DFT results

Co7Al intermetallic (No. 225) / PBEsol+SOC / density of states within about 0.2 eV of the Fermi energy: 1.345 states/eV per atom / highest spin magnetic moment among all atomic sites: 1.443 Bohr magnetons / maximum absolute local orbital moment: 0.074 Bohr magnetons
Nb3CoNi2Si3 (niobium cobalt nickel silicide) (No. 156) / SG4 (remark: doubtful: the average over energy may be far from the value at the Fermi level itself, and can even change the other way) / density of states within about 0.2 eV of the Fermi energy: 0.571 states/eV per atom
VPdAu (Pmmm), -2% uniaxial strain along [001] / DFT-r2SCAN / density of states within about 0.2 eV of the Fermi energy: 0.693 states/eV per atom / E(ε) − E(0): 4.179 meV atom⁻¹ / uniaxial tensile stress (negative in compression): -4.498 GPa
LaCoSn6 intermetallic (No. 123), at 1.5 gigapascals / r2SCAN+rVV10 / density of states within about 0.2 eV of the Fermi energy: 0.791 states/eV per atom
SmLuSi (samarium lutetium silicide) (No. 139) / DFT-r2SCAN / density of states within about 0.2 eV of the Fermi energy: 1.553 states/eV per atom / electron spin polarization in an energy window around EF: 85.98 % / highest spin magnetic moment among all atomic sites: 5.395 Bohr magnetons
PtRhNiAl3 (P4mm), -1.2% uniaxial strain along [110] / HISS+SOC / density of states within about 0.2 eV of the Fermi energy: 0.222 states/eV per atom / E(ε) − E(0): 1.446 meV atom⁻¹ / uniaxial tensile stress (negative in compression): -2.278 GPa
Nb2MoGe2 (niobium molybdenum germanide) (No. 127) / rMS-RPBEl / density of states within about 0.2 eV of the Fermi energy: 0.608 states/eV per atom
RuNi6Cu (P4/mmm) / DFT (LDA) / density of states within about 0.2 eV of the Fermi energy: 1.687 states/eV per atom / electron spin polarization in an energy window around EF: -4.28 % / highest spin magnetic moment among all atomic sites: 0.090 Bohr magnetons
Heusler Co2SnTi, +1.5% equibiaxial strain in (110) / rSCAN / density of states within about 0.2 eV of the Fermi energy: 0.222 states/eV per atom / average vF: 4.354 10⁵ m/s / electron spin polarization in an energy window around EF: 99.05 % / highest spin magnetic moment among all atomic sites: 1.204 Bohr magnetons; vs measured: unstrained Co2SnTi (Fm-3m): ordered moment = 1.03 μB (for Co, Moment per Co)
TiPd3 (Pmmn), +3% biaxial strain in the (001) plane, other dimensions held / DFT-PBEsol (remark: doubtful: the average over energy may be far from the value at the Fermi level itself, and can even change the other way) / density of states within about 0.2 eV of the Fermi energy: 0.534 states/eV per atom
HfS3SnTe (No. 156) / rev-vdW-DF2 / density of states within about 0.2 eV of the Fermi energy: 0.352 states/eV per atom
LuNiZn4 intermetallic (No. 216), with the lattice vectors of LuRuZn4 / HISS / density of states within about 0.2 eV of the Fermi energy: 0.469 states/eV per atom
NbF4 (niobium fluoride) (No. 139), +1% equibiaxial strain in (001) / HISS / density of states within about 0.2 eV of the Fermi energy: 0.280 states/eV per atom
Ba2InPSb (No. 11), at 1 gigapascals / v2-sregTM / density of states within about 0.2 eV of the Fermi energy: 0.472 states/eV per atom
Ti8W (I4/mmm), on the lattice of V8W / rev-vdW-DF2 / density of states within about 0.2 eV of the Fermi energy: 1.445 states/eV per atom
CrIr3 (Pm-3m), +2.25% shear strain between [110] and [001] / DFT-HSE06 / density of states within about 0.2 eV of the Fermi energy: 0.518 states/eV per atom / electron spin polarization in an energy window around EF: 40.75 % / highest spin magnetic moment among all atomic sites: 2.909 Bohr magnetons
Au8In intermetallic (No. 139), ε_[110] = -2.25%, uniaxial / DFT-PBEsol / density of states within about 0.2 eV of the Fermi energy: 0.319 states/eV per atom / E(ε) − E(0): 1.004 meV atom⁻¹ / uniaxial tensile stress (negative in compression): -0.574 GPa
VB4 (vanadium boride) (No. 71), with the lattice vectors of NbB4 / DFT-HSE06 / density of states within about 0.2 eV of the Fermi energy: 0.289 states/eV per atom
ScAu6Zn intermetallic (No. 123), with the lattice vectors of TiAu6Zn / DFT (LDA) / density of states within about 0.2 eV of the Fermi energy: 0.555 states/eV per atom
ReFeCoGe (F-43m) / PBEsol+SOC / density of states within about 0.2 eV of the Fermi energy: 0.911 states/eV per atom / highest spin magnetic moment among all atomic sites: 1.587 Bohr magnetons / maximum absolute local orbital moment: 0.100 Bohr magnetons
AuCuZn4 intermetallic (No. 12) / DFT-HSE06 / density of states within about 0.2 eV of the Fermi energy: 0.176 states/eV per atom
TaCoNi2 intermetallic (No. 123) / DFT-r2SCAN / density of states within about 0.2 eV of the Fermi energy: 0.185 states/eV per atom / average vF: 3.519 10⁵ m/s / Hill-averaged shear modulus GH: 126.1 GPa / Young's modulus E in the Hill approximation: 324.2 GPa / C11: 373.3 GPa / C12: 203.7 GPa
TaCu2 intermetallic (No. 71) / DFT-HSE06 (remark: doubtful) / density of states within about 0.2 eV of the Fermi energy: 0.245 states/eV per atom
Fe7RhNi2 intermetallic (No. 156) / DFT-r2SCAN / density of states within about 0.2 eV of the Fermi energy: 1.018 states/eV per atom / electron spin polarization in an energy window around EF: -60.09 % / highest spin magnetic moment among all atomic sites: 2.781 Bohr magnetons